Highest zone-center phonon (calculated without LO-TO splitting): calculated and measured

rhombohedral KNbO3 (R3m)
- measured: 600 cm⁻¹ (A1(TO) frequency)
- calculated, r²SCAN: 591.4 cm⁻¹
- calculated, LDA: 562 cm⁻¹
- calculated, PBEsol: 567.6 cm⁻¹

Ag3Co(CN)6 (P-31m)
- measured: 2205 cm⁻¹ (80 K, Raman spectroscopy)
- calculated, r²SCAN: 2266 cm⁻¹
- calculated, PBEsol: 2257 cm⁻¹

C16H8Br2N2O2 (P21/c)
- measured: 3283 cm⁻¹ (powder, infrared absorption in KBr)
- calculated, r2SCAN+D3(BJ): 3446 cm⁻¹
- calculated, MACE-MPA-0+D3(BJ) (machine-learned potential): 3182 cm⁻¹
- calculated, HSE06+D3: 3509 cm⁻¹

CrPS4 (C2/m)
- measured: 610 cm⁻¹ (single crystal, Raman scattering at room temperature)
- calculated, r2SCAN+rVV10: 603 cm⁻¹

rhombohedral S (R-3)
- measured: 471 cm⁻¹ (183 K, Raman)
- calculated, rVV10: 430.5 cm⁻¹
- calculated, LDA: 439 cm⁻¹
- calculated, HSE06+D3: 497.9 cm⁻¹

NbP (I41md)
- measured: 389.2 cm⁻¹ (non-centrosymmetric body-centred tetragonal (NbAs type), single crystal, 300 K, polarized micro-Raman)
- measured: 391 cm⁻¹ (single crystal, Raman at room temperature)
- calculated, optB86b-vdW: 388.4 cm⁻¹
- calculated, LDA: 396 cm⁻¹
- calculated, PBEsol: 391 cm⁻¹

EuPd2Si2 (I4/mmm)
- measured: 339 cm⁻¹ (tetragonal ThCr2Si2-type, single crystal, 300 K, Raman scattering)
- calculated, PBEsol: 374 cm⁻¹
- calculated, PBE: 354 cm⁻¹
- calculated, HSE06: 331 cm⁻¹

Li3AlH6 (R-3)
- measured: 1604 cm⁻¹ (Raman)
- calculated, PBEsol: 1615 cm⁻¹
- calculated, r²SCAN: 1665 cm⁻¹

post-perovskite CaIrO3
- measured: 712 cm⁻¹ (powder, Raman spectroscopy)
- calculated, r²SCAN: 650 cm⁻¹

cuprite-type Ag2O
- measured: 540 cm⁻¹ (powder, 300 K, far-infrared absorption)
- calculated, r²SCAN: 550.3 cm⁻¹
- calculated, LDA: 599.5 cm⁻¹
- calculated, PBE: 514.4 cm⁻¹

NiO (Fm-3m)
- measured: 399 cm⁻¹ (at room temperature, by infrared reflectivity, on a single crystal)
- calculated, HSE06: 381 cm⁻¹
- calculated, r²SCAN: 385 cm⁻¹
- calculated, PBE: 330 cm⁻¹

ilmenite-type MgGeO3 (R-3)
- measured: 719 cm⁻¹ (powder, 293 K, Raman spectroscopy)
- calculated, PBE: 665.1 cm⁻¹
- calculated, LDA: 706.2 cm⁻¹
- calculated, HSE06: 724 cm⁻¹